Q: What does r2SCAN give for La$_{2}$SiO$_{2}$ (I4/mmm) (non-spin-polarized)?
A: The volume is 22.3 Å³ per atom.

Task: estimate the HSE06 result for Cu$_{6}$CrO$_{8}$ (Fm-3m).
Answer: volume 12.2 Å³ per atom

Q: What does r2SCAN give for AgCrSe$_{2}$ (R3m)?
A: The volume is 21.2 Å³ per atom.
In the lab, AgCrSe2 (R3m) shows a volume of 20.74 Å³/atom (300 K, diffraction).

Q: What does r2SCAN give for Na$_{2}$P$_{2}$S$_{6}$ (P2$_{1}$/m)?
A: The volume is 24.1 Å³ per atom.

Task: estimate the r2SCAN+U result for Mg$_{4}$VO$_{5}$ (C2/m).
Answer: volume 9.5 Å³ per atom

Q: What does r2SCAN give for Ag$_{3}$SbS$_{4}$ (I-42m)?
A: The volume is 24.2 Å³ per atom.

Task: estimate the r2SCAN result for double perovskite La$_{2}$ZnPtO$_{6}$.
Answer: volume 12.6 Å³ per atom

Q: What does r2SCAN give for Cr3AlB4 (Pmmm)?
A: The volume is 8.7 Å³ per atom.
Experiment gives it a volume of 8.83 Å³/atom (diffraction).

Q: What does r2SCAN+rVV10 give for Ba$_{3}$(AsO$_{4}$)$_{2}$ (R-3m)?
A: The volume is 15.6 Å³ per atom.
In the lab, it shows a volume of 15.63 Å³/atom (diffraction).

Q: What does r2SCAN+rVV10 give for half-Heusler ZrRhSb?
A: The volume is 20.6 Å³ per atom.

Task: estimate the r2SCAN result for Na$_{4}$ReN$_{3}$ (Cc).
Answer: volume 16.3 Å³ per atom

Task: estimate the r2SCAN result for LaNi$_{5}$P$_{3}$ (Cmcm).
Answer: volume 13.4 Å³ per atom
In the lab, it shows a volume of 13.62 Å³/atom (diffraction).